DFT results

monoclinic hafnia (P2<sub>1</sub>/c), H at the O position (H<sub>O</sub>) (3-fold site), 1 in 16 by GGA-PBE => substitution energy 5.93 eV
cubic ordered Sn<sub>0.5</sub>Si<sub>0.5</sub> (F-43m) by GFN1-xTB (tight binding) => volume 27.4 Å³ per atom
trigonal ordered Sc<sub>0.25</sub>Al<sub>0.75</sub>N(11-20) surface (P3m1), 8.0 Å film by HSE06 hybrid DFT => electron affinity 2.05 eV
B1 magnesium sulphide(001) surface, 15.7 Å film by GGA-PBEsol (remark: doubtful: it includes the strain energy of another functional's geometry) => surface energy 0.51 J/m²
monoclinic ordered Sn<sub>0.5</sub>Ge<sub>0.5</sub>S<sub>0.5</sub>Se<sub>0.5</sub> (Pm) by optB86b-vdW (remark: doubtful) => mean electron mass 0.45 electron masses
InAg3 (I4/mmm) by SevenNet-0 (machine-learned potential) => energy of formation -0.05 eV per atom
low cristobalite (silicon dioxide) by HSE06 hybrid DFT => computed smallest direct gap 7.362 eV [experiment: SiO2 (P42/mnm): optical gap 8.75 eV (single crystal, 290 K, optical absorption threshold)]
cubic ordered Ga<sub>0.25</sub>Al<sub>0.75</sub>N (P-43m), C at the N position (C<sub>N</sub>), 25% C by HSE06 hybrid DFT => computed widest gap near the Fermi level 2.129 eV, computed gap between filled and empty levels 0.000 eV, net spin moment of the cell 0.998 μB, largest spin moment on one atom 0.334 μB [experiment: Ga0.25Al0.75N (alloy, wurtzite, P63mc): band gap 5.25 eV (film, 300 K, deep-UV photoluminescence)]
ZnSe (zinc(II) selenide), (110) thin film, about 8 Å thick, with Te for the outermost Se by r2SCAN meta-GGA => computed band gap 2.18 eV
B11 ZrAg(110) surface, 9.7 Å film by GGA-PBEsol => density of states within about 0.2 eV of the Fermi level 0.826 states/eV per atom
monoclinic NbWS<sub>4</sub> (Cm) by DFT-LDA => volume 17.3 Å³ per atom
cubic MnS (manganese(II) sulfide) (Fm-3m), (001) facet, 14.9 Å film by DFT-LDA (remark: not the ground state) => work function 4.41 eV
orthorhombic Hf<sub>2</sub>Zr<sub>3</sub>SiCN<sub>3</sub> (Imm2) by GGA-PBEsol => energy of formation -1.32 eV per atom
orthorhombic PdZnAl<sub>6</sub> (Pmmm), neutral interstitial O atom (O<sub>i</sub>), 32-atom cell, from the pure elements by GGA-PBEsol => defect formation energy -3.52 eV
GeBiSbTe4 (R3m), atomically thin sheet, 2L by GGA-PBEsol (remark: doubtful: it includes the strain energy of another functional's geometry) => cleavage energy 0.16 J/m²
willemite-II silicon nitride (I-43d), Ce at the Si position (Ce<sub>Si</sub>), 1 in 24 by GGA-PBEsol => lattice constant a 6.520 Å, mean distance from the doped site to its 4 nearest neighbours 2.153 Å, change in volume per atom 3.047 %
pyrite copper disulfide(001) surface, 8.7 Å film by r2SCAN+D4 => computed band gap 0.00 eV [experiment: bulk CuS2 (pyrite, Pa-3): band gap 0 eV (a metal, no gap)]
rhombohedral ordered AlP<sub>0.5</sub>As<sub>0.5</sub> (R3m), Zn at the Al position (Zn<sub>Al</sub>) (next to 4 As), 1 in 16 by PBEsol+D3 (remark: doubtful: the moment doesn't fit the electron count, so bands are partly filled on this k-mesh) => net spin moment of the cell 0.545 μB, largest spin moment on one atom 0.050 μB
bct silicon (I4/mmm) by DFT-LDA => lattice constant a 6.618 Å, lattice constant c 3.823 Å, density 2.228 g/cm³, mean distance to the nearest neighbour 2.330 Å, mean distance from Si to its 4 nearest neighbours 2.348 Å [experiment: Si (phase not stated): density 2.33 g/cm³ (77 K)]
rhombohedral B<sub>2</sub>NP(11-20) surface (R3m), 7.2 Å film by r2SCAN meta-GGA => electron affinity 4.67 eV
tetragonal CoCuAl(100) surface (I4mm), 4.3 Å film by r2SCAN meta-GGA => work function 4.13 eV
trigonal Si<sub>2</sub>CGe (P3m1), P at the Ge position (P<sub>Ge</sub>), 25% P by GGA-PBEsol => lattice constant a 3.417 Å, lattice constant c 5.875 Å, mean distance from the doped site to its 4 nearest neighbours 2.258 Å, change in volume per atom -1.595 %
monoclinic ordered Hf<sub>0.5</sub>Ti<sub>0.5</sub>O<sub>2</sub>(100) surface (C2), 4.9 Å film by GGA-PBE => surface energy 0.76 J/m²
rock-salt LiCl (Fm-3m) by GGA-PBE => volume 17.0 Å³ per atom [experiment: volume 17.00 Å³/atom (diffraction)]